PET-OMat-S (machine-learned potential) predicts that Co$_4$Cu (space group Immm) has a bulk modulus B of 178 GPa. DFT-PBEsol predicts that Ni$_2$GeSi(010) (space group P2$_1$/m) (8.4 Å film) has a surface energy γ of 1.90 J m⁻². MACE-MPA-0 (machine-learned potential) predicts that RuIrCu$_6$Al$_8$ (space group Cmmm) has an E$_{form}$ of -0.37 eV per atom. r2SCAN+D3(BJ) predicts that Au$_3$Li(111) (space group Pm$\bar{3}$m) (9.2 Å film) (remark: doubtful: it includes the strain energy of another functional's geometry) has a surface energy γ of 1.21 J m⁻². MACE-MPA-0 (machine-learned potential) gives K6Cl5Br (space group P2/m) (remark: without LO-TO splitting) a highest optical phonon frequency at Γ of 181 cm-1. DFT-PBEsol gives RbSr3AsSe2 (space group P4/mmm) a density of states within about 0.4 eV of the Fermi energy of 0.284 states/eV per atom. DFT-PBE gives the (110) surface of MnCo2Pd (space group P4mm) (5.8 Å film) a work function of 4.55 eV. DFT-r2SCAN gives KIF4 (space group Fmmm) (remark: doubtful) a lattice constant c of 11.35 Å. DFT-PBEsol gives CdHgZn$_2$S$_4$ (space group Cm) a V/N of 22.0 Å³ per atom. DFT-PBE gives K2S3 (space group Cmc21) an a of 7.328 Å, a b of 10.21 Å, a lattice constant c of 7.543 Å, a crystal density of 2.053 g/cm3, an avg. NN distance r$_{NN}$ of 2.539 Å and a minimum atomic pair distance r$_{min}$ of 2.110 Å. When it is measured, a = 7.309, b = 9.914, c = 7.473 Å (diffraction, on the paper's own axes) and the density is 2.12 g/cm³ (directly measured, not X-ray density). r2SCAN+rVV10 predicts that WC-type niobium nitride(11$\bar{2}$0) (space group P$\bar{6}$m2) (5.8 Å film) has a calculated E$_g$ of 0.00 eV. Experiment gives bulk NbN (phase not stated) a band gap of 0 eV (a metal, no gap). DFT-PBEsol gives a neutral bismuth vacancy (site 2 of 2) in a sheet of GeBi$_2$Te$_4$ (under +1% of biaxial strain in its plane, 28-atom cell) (remark: doubtful: the moment doesn't fit the electron count, so bands are partly filled on this k-mesh) a total spin magnetic moment of the cell of 0.783 μ_B and a largest on-site spin moment of 0.116 μ_B.